Computed values

- SbP<sub>5</sub> (Cm): rev-vdW-DF2 calculated band-gap energy 0.00 eV
- BaCaTi<sub>2</sub>O<sub>6</sub> (Pmm2), -2.4% biaxial strain in the (100) plane: evGW@r2SCAN calculated band-gap energy 4.52 eV
- Cs<sub>2</sub>HfBr<sub>5</sub>I (I4mm), -1% biaxial strain in the (110) plane: LDA calculated band-gap energy 2.61 eV
- Sr<sub>2</sub>OsRhO<sub>6</sub> (R-3): HSE06 calculated band-gap energy 1.42 eV
- Cd2Zn4S5Te (P3), -4.5% biaxial strain in the (0001) plane: HSE06 calculated band-gap energy 2.52 eV
- CrPt (P4/mmm), -1% uniaxial strain along [001]: PBEsol+DMFT calculated band-gap energy 0.00 eV
- RbTe (P-62m), at 0.5 GPa: AM05 calculated band-gap energy 0.21 eV
- CdZn<sub>3</sub>S<sub>4</sub> (I-42m): DD-RSH-CAM calculated band-gap energy 3.51 eV; vs lab value: Cd0.25Zn0.75S (alloy, P63mc): band gap 3.2 eV (film, optical absorption)
- Li<sub>2</sub>CdSiS<sub>2</sub>Se<sub>2</sub> (Cc), +1.5% biaxial strain in the (001) plane: r2SCAN calculated band-gap energy 2.32 eV
- Ba2IrO6 (Fm-3m): vdW-DF2 calculated band-gap energy 0.00 eV
- Zr<sub>3</sub>Se<sub>4</sub>Te<sub>2</sub> (C2/m): LDA calculated band-gap energy 0.00 eV
- Te2SeSO8 (Cm): HSE06 calculated band-gap energy 4.16 eV
- Sr2RuFeO6 (C2/m), -0.5% uniaxial strain along [100]: HSE06 calculated band-gap energy 1.47 eV
- Zr<sub>4</sub>Pt<sub>4</sub>SnGeSi<sub>2</sub> (Pm), -1.2% uniaxial strain along [001]: GW (G0W0@r2SCAN) calculated band-gap energy 1.54 eV
- TiIrGa (P6<sub>3</sub>/mmc): PBEsol calculated band-gap energy 0.00 eV
- CaZrN<sub>2</sub> (I4<sub>1</sub>/amd): HSE06 calculated band-gap energy 0.92 eV
- CaIn<sub>2</sub>As<sub>2</sub> (P6<sub>3</sub>/mmc): evGW0@r2SCAN calculated band-gap energy 0.61 eV
- Pb<sub>4</sub>Bi<sub>4</sub>Se<sub>5</sub>Te<sub>5</sub> (Pm), +2.4% biaxial strain in the (001) plane: r2SCAN calculated band-gap energy 0.70 eV
- Cu2HgSnTe4 (I-42m): optPBE-vdW calculated band-gap energy 0.00 eV
- AsS (C2/c), at 1.5 GPa: HSE06+D3(BJ) calculated band-gap energy 1.81 eV; vs lab value: AsS (realgar, P21/c) at ambient pressure: band gap 2.5 eV
- ScNbP<sub>2</sub> (P4/mmm): HSE06 calculated band-gap energy 0.00 eV
- Cu<sub>2</sub>MgSiSSe<sub>3</sub> (Cm), on the lattice of Cu2MnSiSSe3: PBEsol+U+SOC calculated band-gap energy 1.42 eV
- ZrPt<sub>2</sub>Se<sub>6</sub> (C2/m), +2.4% biaxial strain in the (001) plane, other dimensions held: HSE06+D3 calculated band-gap energy 1.07 eV
- CuCPS (R3m): HSE06 calculated band-gap energy 1.52 eV
- h-BN (P6<sub>3</sub>/mmc): HSE06@PBE calculated band-gap energy 4.82 eV; vs lab value: band gap 5.9 eV (h-BN, approximate)
- Ba<sub>2</sub>CaSe<sub>2</sub>F<sub>2</sub> (P-4m2): HSE06 calculated band-gap energy 3.74 eV
- Ir<sub>2</sub>AgRu<sub>4</sub> (Imm2), at 4 GPa: LDA calculated band-gap energy 0.00 eV
- Sr<sub>2</sub>HfO<sub>4</sub> (I4/mmm), at 15 GPa: HSEsol calculated band-gap energy 5.23 eV
- MnAlB (C2/m), +1.2% biaxial strain in the (001) plane: HSE06 calculated band-gap energy 0.70 eV
- Mo<sub>2</sub>Re<sub>2</sub>S<sub>3</sub>Te<sub>5</sub> (P3m1): r2SCAN+rVV10 calculated band-gap energy 0.00 eV
- ScNi<sub>3</sub>Ga<sub>2</sub> (P6<sub>3</sub>/mmc), -3% uniaxial strain along [0001]: HSE06 calculated band-gap energy 0.00 eV
- FeCo<sub>3</sub>Au<sub>3</sub> (Cm): HISS calculated band-gap energy 0.00 eV